Simulation summary

According to PBE, Mg₂RbAgF₆ (P4/mmm, No. 123) (2 + 2 superlattice) has a volume of 13.3 Å³/atom. According to r²SCAN+D3(BJ), CsRbCu₂S₄ (Amm2, No. 38) (1 + 1 superlattice) has an electron effective mass of 0.85 m_e. According to Stillinger-Weber (force field), Cd3STe2 (Imm2) has a volume of 30.7 Å³/atom. At the LDA level, C15 HfFe₂ shows a density of states within about 0.4 eV of the Fermi level of 0.889 states/eV per atom, a spin polarisation near the Fermi level of -8.96 % and a largest spin moment on one atom of 1.774 μB. According to PBEsol, VCr (Pm-3m) (1 + 1 superlattice) has a density of 7.180 g/cm³, a mean distance to the nearest neighbour of 2.491 Å, a lattice constant a of 2.877 Å, a mean distance from V to its 8 nearest neighbours of 2.491 Å and a mean distance from Cr to its 8 nearest neighbours of 2.491 Å. At the PBE+D3(BJ)+SOC level, a sheet of InGaSe2 (remark: doubtful: it includes the strain energy of another functional's geometry) shows a formation energy of -0.43 eV/atom. According to r²SCAN, a sheet of CdI2 (two layers, parallel, I over a deeper I) has an ionization potential of 6.58 eV. At the SevenNet-l3i5 (machine-learned potential) level, KLiNb₂O₆ (R3, No. 146) shows a volume of 13.2 Å³/atom. According to LAK, LiMg (P-6m2, No. 187) (1 + 1 superlattice) has a density of states within about 0.4 eV of the Fermi level of 0.411 states/eV per atom. At the PBE level, Hf₂Zr₂H₇O (Cmm2, No. 35) (1 + 1 superlattice) shows a volume of 9.4 Å³/atom. In experiments on TiB2 (P6/mmm), the volume is 8.55 Å³/atom (diffraction). At the LAK level, hexagonal titanium diboride shows a volume of 8.7 Å³/atom. At the PBE+D3(BJ) level, a nanosheet of InGaSeTe (two layers, parallel, Se over a hollow) (remark: doubtful) shows an ionization potential of 4.79 eV. According to LDA, K2ClI (C2/m) has a volume of 33.2 Å³/atom. According to GFN1-xTB (tight binding), WMoSe₂S₂ (P3m1, No. 156) (4 + 4 superlattice) (remark: doubtful: it relaxed to a cell whose proportions differ from the given one's by over 8%) has a shear modulus (Hill average) of 31.51 GPa, a Young's modulus (Hill average) of 79.29 GPa and a Poisson's ratio (Hill average) of 0.258. At the PBE level, a sheet of FeBr2 (two layers, parallel, Br over a deeper Br) shows a work function of 5.10 eV. Measurements on Mo0.5W0.5Se2 (monolayer, P63/mmc) find an optical gap of 1.57 eV (monolayer, 300 K, photoluminescence). At the PBE level, WMoSe₄ (P-6m2, No. 187) shows a computed band gap of 0.78 eV.